Q: What does r²SCAN give for hexagonal YRh<sub>3</sub>B<sub>2</sub> [P6/mmm] (non-spin-polarized)?
A: The shear modulus G is 113 GPa and the elastic modulus (E) is 291 GPa.

Task: estimate the r²SCAN result for monoclinic Ca<sub>2</sub>TiTaO<sub>6</sub> [P2<sub>1</sub>/c].
Answer: formation energy from the elements -3.33 eV/atom

Task: estimate the HSE06 result for SrZnSbH [P3m1].
Answer: computed E<sub>g</sub> (direct) 2.20 eV, ρ<sub>calc</sub> 5.32 g/cm^3 and formation energy with respect to competing phases -93 meV per atom

In experiments on LaZn13 (Fm-3c), the formation enthalpy is -277.2 kJ/mol (powder, 298 K, solution calorimetry in liquid tin).
Task: estimate the r²SCAN result for LaZn13 [Fm-3c].
Answer: formation energy from the elements -0.25 eV/atom

Experiment gives MnB (orthorhombic, Pnma) a formation enthalpy of -75.3 kJ/mol (298.15 K).
Task: estimate the PBE result for CrB-type manganese monoboride.
Answer: formation energy from the elements -0.48 eV/atom

Q: What does r2SCAN+rVV10 give for monoclinic AgAuF<sub>6</sub> [P2<sub>1</sub>/c]?
A: The total magnetic moment per atom is 0.00 Bohr magnetons per atom.

Q: What does r2SCAN+rVV10 give for CuZrI6 [C2]?
A: The ρ<sub>calc</sub> is 4.95 g/cm^3, the formation energy with respect to competing phases is 34 meV per atom and the cohesive energy of the solid is 3.05 eV/atom.

Task: estimate the the RPA on formation and cohesion (on PBEsol's orbitals) result for perovskite cesium calcium chloride.
Answer: formation energy in the random phase approximation -2.59 eV/atom and cohesive energy in the random-phase approximation 3.65 eV/atom

Task: estimate the r²SCAN result for ScTaNi2Si2 [Pmn2_1, orthorhombic].
Answer: ρ<sub>calc</sub> 7.99 g/cm^3, formation energy with respect to competing phases 21 meV per atom, cohesive energy of the solid 5.90 eV/atom and total density of states (TDOS) at E<sub>F</sub> 0.12 per eV per atom

Task: estimate the PBE result for monoclinic Ni<sub>7</sub>Si<sub>2</sub>P<sub>10</sub> [C2/m].
Answer: formation energy from the elements -0.41 eV/atom

Task: estimate the r²SCAN result for tetragonal ZrMo<sub>2</sub>Be<sub>2</sub> [P4/mbm].
Answer: ρ<sub>calc</sub> 7.29 g/cm^3, formation energy with respect to competing phases 138 meV per atom, cohesive energy of the solid 5.01 eV/atom and total density of states (TDOS) at E<sub>F</sub> 0.55 per eV per atom

Q: What does r²SCAN give for trigonal Ti<sub>3</sub>VAlSiC<sub>2</sub> [P3m1]?
A: The shear modulus G is 130 GPa and the elastic modulus (E) is 312 GPa.

Task: estimate the HSEsol result for rock-salt calcium selenide [Fm-3m].
Answer: mean atomic volume 25.4 Å3/atom

Task: estimate the PBE result for tetragonal LaGaSi [I4<sub>1</sub>md].
Answer: mean atomic volume 22.6 Å3/atom

Q: What does r²SCAN give for VNi2B4 [Immm]?
A: The total magnetic moment per atom is 0.00 Bohr magnetons per atom.

Q: What does PBEsol+DMFT at 600 K give for rhombohedral MnGe(BO<sub>3</sub>)<sub>2</sub> [R-3] (double counting: following, kelvin: 600)?
A: The magnetic-ion character at the poorer band edge in DMFT, set to 0 if gapless or if a wide band determines the gap is 5 % and the mean long-time local moment on manganese in dynamical mean-field theory is 4.9 μ_B.